Calculated properties

LiZrPtGa (F-43m), +4.5% biaxial strain in the (001) plane, other dimensions held by DFT-r2SCAN -> strain energy per atom 53.57 meV per atom, average in-plane normal stress (+ tensile, − compressive) 11.18 GPa
GaHg₂CuSe₄ (I4̄, no. 82) by PET-OMAD-S (machine-learned potential) -> formation energy per atom -0.33 eV per atom
Pb₃SSe₂ (P3̄m1, no. 164) by vdW-DF3-opt2 (remark: doubtful) -> electron band mass 0.12 m_0
WTiSSe₃ (P3m1, no. 156) by DFT (LDA) -> cell volume per atom 19.3 Å³ per atom
AgKCsSb (P2₁/m, no. 11) by DD-r²SCANH -> calculated minimum direct band gap 2.136 eV
Zn₂Ti (P6̄2m, no. 189) by DFT-PBEsol (remark: without LO-TO splitting) -> highest phonon wavenumber at q = 0 (without LO–TO splitting) 271 cm^-1
Al₃Ga₃P₂As₄ (P3m1, no. 156) by DFT-PBEsol -> frequency of the lowest Γ-point optical mode (negative values denote imaginary frequencies) 39.30 cm^-1
HfY₂LaO (P4/mmm, no. 123) by DFT-PBEsol -> ab-plane ρ × λ 15.40 10⁻¹⁶ Ω m², c-axis resistivity–mean free path product 10.84 10⁻¹⁶ Ω m², Poisson's ratio (Voigt–Reuss–Hill average) 0.257, longitudinal wave velocity of the polycrystalline aggregate 4.335 km s⁻¹, transverse acoustic velocity vT in polycrystalline form 2.479 km s⁻¹, elastic Debye temperature θD 290.2 K
Zn₂Mg₂S₃Te (P3m1, no. 156), 6 GPa by DFT-PBEsol -> frequency of the lowest Γ-point optical mode (negative values denote imaginary frequencies) 19.97 cm^-1
B19 IrW, biaxial ε∥ = +1.6%, (001) plane by DFT-r2SCAN -> cell length a 4.528 Å, b 2.810 Å, c 4.779 Å, calculated density 20.53 g/cm^3, mean nearest-neighbor separation 2.757 Å, minimum first-shell coordination distance d_min of W 2.757 Å [expt.: IrW (Pmma): a = 4.452, b = 2.76, c = 4.811 Å (on the paper's own axes)]
Sn₂MgBeP₄ (I4̄2m, no. 121) by PBE0 -> cell volume per atom 22.0 Å³ per atom
MoPdGeSi (Pmn21) by DFT-HSE06 -> cell volume per atom 15.0 Å³ per atom
Cd2HgZnSe4 (P3m1) by DFT-HSE06 -> calculated E_gap 1.04 eV
La₂CSe (P6₃/mmc, no. 194) by PET-OMAD-S (machine-learned potential) -> formation energy per atom -0.90 eV per atom
Sn₇Ge₄Si (P3m1, no. 156), biaxial ε∥ = +2.4%, (0001) plane by MACE-MPA-0 (machine-learned potential) -> strain energy per atom 7.653 meV per atom, average in-plane normal stress (+ tensile, − compressive) 1.640 GPa
Sn₂SeS₃ (R3̄m, no. 166), +2.4% biaxial strain in (0001), no Poisson relaxation by DFT-r2SCAN -> frequency of the lowest Γ-point optical mode (negative values denote imaginary frequencies) 59.91 cm^-1
Ga₂MgGe (P4/mmm, no. 123) by PBEsol+D3(BJ) -> cell volume per atom 17.2 Å³ per atom
NiWP (P6̄2m, no. 189) by DFT-PBEsol -> electron-phonon resistivity at 300 K 86.0 μΩ-cm
TiCaB₄ (P6/mmm, no. 191) by WC -> density of states within about 0.2 eV of the Fermi energy 0.322 states/eV per atom
PtPdTi₆ (Pm3̄, no. 200), biaxial ε∥ = +2.25%, (110) plane by HISS (remark: without LO-TO splitting) -> highest phonon wavenumber at q = 0 (without LO–TO splitting) 309 cm^-1
Ga₂PdHf (P4/mmm, no. 123) by DFT-HSE06 -> density of states within about 0.2 eV of the Fermi energy 0.345 states/eV per atom, average electron speed at the Fermi level 7.951 10⁵ m/s, Hill shear modulus 56.74 GPa, polycrystalline Young's modulus (Hill) 148.9 GPa, elastic stiffness coefficient c11 188.5 GPa, elastic stiffness coefficient c12 114.8 GPa
Y₂O₂Se (P3̄m1, no. 164), biaxial ε∥ = +1.2%, (0001) plane by PET-OMat-S (machine-learned potential) -> cell volume per atom 17.8 Å³ per atom
ZnSiSe3 (R-3) by rev-vdW-DF2 -> electron band mass 0.08 m_0
MgSn2O5 (Cmcm) by HISS -> calculated E_gap 4.58 eV